Simulation summary

Ag2Hg2P2Se7S in P1
functional: rMS-RPBEl
remark: doubtful: it includes the strain energy of another functional's geometry
ΔEf: -0.07 eV/atom

Rb2SrCd2S4 in C2/m, (001) plane strained biaxially by +2%, remaining dimensions unchanged
functional: DD-RSH-CAM
theoretical VBM–CBM gap: 3.55 eV

Ti2Mn3Fe in R-3m, keeping the Sc2Mn3Fe lattice
functional: DFT (PBEsol)
theoretical VBM–CBM gap: 0.00 eV

Cs2MgCl4 in I4/mmm
functional: r2SCAN+D3(BJ)
average volume per atom: 30.8 A^3/atom
measured: Cs2MgCl4 (Pnma): volume = 34.72 Å³/atom (diffraction)

Cu5Si in P-62m, uniaxial strain ∥ [11-20]: -3%
functional: HISS
DOS near EF (about ±0.2 eV): 0.202 states/eV per atom
elastic strain energy: 0.720 meV atom⁻¹
axial stress under uniaxial loading (tensile positive): -0.959 GPa

Ge2N2O in Cc
functional: DFT (PBEsol)
static dielectric constant κ: 8.4

TiRh2In in P4/mmm
functional: r2SCAN meta-GGA
theoretical VBM–CBM gap: 0.00 eV

TiRu2RhAl2 in P2/m
functional: MS-PBEl
DOS near EF (about ±0.4 eV): 0.414 states/eV per atom

B3N2P in C222
functional: AFQMC
cohesive energy (E_coh): 5.769 eV/atom

ordered Ca2Sb0.5As0.5 in P4/mmm
functional: AM05
average volume per atom: 29.4 A^3/atom

ZnAl2Se4 in I-42m, (110)-plane biaxial strain: +2%
functional: HISS
average volume per atom: 24.6 A^3/atom
measured: unstrained ZnAl2Se4 (I-4): volume = 23.58 Å³/atom (diffraction)

Ga6NP5 in Pmm2
functional: v2-sregTM
theoretical smallest valence-to-conduction band gap at the same k-point: 0.397 eV

Nb2VAu9 in P-3m1
functional: DFT (PBEsol)
crystallographic density Dx: 16.16 g/cm^3
mean nearest-neighbor separation: 2.885 Å
lattice parameter a: 5.780 Å
c-axis length: 7.138 Å
average distance from V to its 12 nearest neighbors: 2.892 Å
average distance from Nb to its 12 nearest neighbors: 2.901 Å

CoPt5Fe2 in I4/mmm
functional: HSEsol
theoretical VBM–CBM gap: 0.00 eV

Sc2ZrSe4 in Cmmm
functional: PET-OMat-S (machine-learned potential)
ΔEf: -1.59 eV/atom

La2PtCuC in P4/mmm
functional: HSE06 hybrid DFT
remark: without LO-TO splitting
highest phonon wavenumber at q = 0 (without LO–TO splitting): 821 cm^-1

In3SbTe2 in I4/mmm
functional: DFT (PBEsol)
frequency of the lowest Γ-point optical mode (negative values denote imaginary frequencies): 26.51 cm^-1

HfTaCSb in P63mc, keeping the HfZrCSb lattice
functional: DFT (PBEsol)
phonon contribution to the basal-plane electrical resistivity at 300 K: 28.08 μΩ·cm
ρc (phonon-limited, 300 K): 30.65 μΩ·cm
electron-phonon mass enhancement parameter λ: 0.500
electron mean free path λ (300 K): 5.651 nm

In7P4As3 in R3m
functional: r2SCAN meta-GGA
crystallographic density Dx: 5.081 g/cm^3
mean nearest-neighbor separation: 2.576 Å
lattice parameter a: 4.238 Å
c-axis length: 72.65 Å
mean bond length between the In site and its 4 nearest neighbours: 2.595 Å

KS8 in I4/mmm
functional: DFT-LDA
remark: without LO-TO splitting
highest phonon wavenumber at q = 0 (without LO–TO splitting): 682 cm^-1

Cs3AuCl2 in I4/mmm
functional: WC
effective mass of electrons: 0.46 m₀

α-Zr in P63/mmc
functional: DFT (PBEsol)
average volume per atom: 22.5 A^3/atom
measured: volume = 23.28 Å³/atom (diffraction)

ordered Sn0.25Si0.375Ge0.375 in Pm
functional: PET-OMAD-S (machine-learned potential)
shear modulus (VRH average): 33.37 GPa
Young's modulus (Voigt–Reuss–Hill average): 85.08 GPa
max. Γ phonon freq. (computed cell): 373.0 cm^-1
SnGe3–SnSi3 mixing energy (R3m endmembers as reference): 14.34 meV atom⁻¹
VRH Poisson's ratio: 0.275
theoretical Vickers hardness (Hv, empirical model): 5.039 GPa

Si7C in P-4m2, (001) plane strained biaxially by +1%, remaining dimensions unchanged
functional: DFT (PBEsol)
theoretical VBM–CBM gap: 0.00 eV